At the DFT-PBEsol level, Mn$_6$C$_2$O (space group P-42$_1$m) shows a computed band gap of 0.00 eV.
According to DFT-PBEsol, Sn$_2$In$_3$Ag$_3$Au$_4$ (space group R3m) has a computed band gap of 0.00 eV.
At the HISS level, Cu$_3$IrSc$_4$ (space group P4/mmm) shows a computed band gap of 0.00 eV.
At the OFR2 level, Ce$_2$Se$_2$BrCl (space group P-4m2) shows a computed band gap of 0.00 eV.
At the GW (G₀W₀@r2SCAN) level, delta-VPO$_5$ (+1% uniaxial strain along [001]) shows a computed band gap of 3.95 eV.
At the DFT-HSE06 level, SnPb$_2$S$_3$ (space group Immm) (started as Imm2) shows a computed band gap of 0.41 eV.
According to vdW-DF-cx, Al$_2$RuCu (space group P4/mmm) has a computed band gap of 0.00 eV.
At the DFT-HSE06 level, VTi$_2$HfO$_8$ (space group C222) (+1.6% biaxial strain in the (100) plane, other dimensions held) shows a computed band gap of 2.54 eV.
According to SG4, Al$_2$Ir$_3$Ta (space group P4/mmm) has a computed band gap of 0.00 eV.
At the DFT-r2SCAN level, B$_5$P$_2$AsSb$_2$ (space group R3m) (R3m order with 12% unlike pairs) shows a computed band gap of 0.55 eV.
At the HSE06+D3(BJ) level, Pb$_2$TeSe$_6$ (space group P-31m) shows a computed band gap of 0.00 eV.
At the LAK level, Y$_4$CPb$_2$ (space group I4/mmm) shows a computed band gap of 0.00 eV.
At the DFT-PBEsol level, SnCu$_5$Si (space group P4/mmm) shows a computed band gap of 0.00 eV.
According to DFT-r2SCAN, Pd$_4$Pt$_2$La$_2$B (space group I4/mmm) (+1% biaxial strain in the (001) plane) has a computed band gap of 0.00 eV.
At the DFT-HSE06 level, Pb$_2$Ta (space group P6$_2$22) shows a computed band gap of 0.00 eV.
At the r2SCANh level, C$_3$H$_6$N$_8$O (space group P2$_1$/c) (at 4 GPa) shows a computed band gap of 3.83 eV.
At the LDA+U level, ZnCdCa$_2$O$_2$S$_2$ (space group P3m1) shows a computed band gap of 1.99 eV.
According to DFT-HSE06, elpasolite AlLiK$_2$H$_6$ has a computed band gap of 3.49 eV.
According to DFT (LDA), GeSe (space group F-43m) has a computed band gap of 0.00 eV. In experiments on GeSe (orthorhombic), the band gap is 1.2 eV (approximate value).
According to DFT-HSE06, MnCaPH (space group P6$_3$mc) (remark: not the ground state) has a computed band gap of 0.00 eV.
According to DFT-PBEsol, cubic antiperovskite SnBa$_3$O (+3% uniaxial strain along [001]) has a computed band gap of 0.00 eV.
According to DFT-HSE06, Cd2Zn3Se3Te2 (space group R3m) (at 0.5 GPa) has a computed band gap of 0.87 eV.
According to DFT (LDA), In$_2$Ba$_3$O$_6$ (space group I4/mmm) has a computed band gap of 0.88 eV. In experiments on it, the band gap is 2.8 eV (tetragonal, powder).
According to sX-LDA, TiSi$_3$C$_4$ (space group Amm2) has a computed band gap of 2.13 eV.